Calculated properties

1. Rh₆CuGa₅ [Cmmm]: r²SCAN computed Eg 0.00 eV
2. Al₁₇O₂₁N₃ [P1]: r²SCAN magnetic moment 0.00 μ_B/atom
3. SrLa₂Y₂O₇ [Cmc2₁]: HSE06 volume per atom 16.1 Å3/atom
4. Y₃Cu₂ [P4/mbm]: r²SCAN E_f -0.12 eV atom⁻¹
5. RbSrBO₃ [P6₃/mmc]: HSE06 computed lowest direct bandgap 4.84 eV, computed SOC-corrected band gap 4.84 eV
6. GdV2O4 [I41/amd]: HSE06 E (HSE06) 188 GPa, elastic shear modulus μ at the HSE06 level 72 GPa, volumetric elastic modulus 165.1 GPa
7. NiMn₂S₄ [Fd-3m]: r²SCAN modulus of rigidity (G) 40 GPa, elastic modulus (E) 102 GPa
8. AgAl₃As₂Te₂ [P-4m2]: HSE06 computed lowest direct bandgap 1.66 eV, computed SOC-corrected band gap 1.50 eV
9. β-MgMoO4 [C2/m], no spin: r2SCAN+U+rVV10 mass per unit volume 3.85 g/cc
10. Al₂Te₃ [Cc]: r²SCAN volume per atom 32.7 Å3/atom
11. Ge₂Sb₂Se₅ [P-3m1]: HSE06 computed Eg 0.46 eV
12. Nb₃Fe₂₀B₆(100) surface [Fm-3m]: r²SCAN surface energy 2.81 J m-2
13. SiP [R3m]: HSE06 computed lowest direct bandgap 2.77 eV; vs measured: SiP (Cmc21): band gap 1.71 eV
14. Cu2InSe2S [Cmc21]: r²SCAN E_f -0.47 eV atom⁻¹
15. HgNb2O6 [C2/m]: r²SCAN bulk modulus 110 GPa
16. cubic GaN: r2SCAN+rVV10 computed Eg 2.17 eV; vs measured: band gap 3.3 eV (cubic)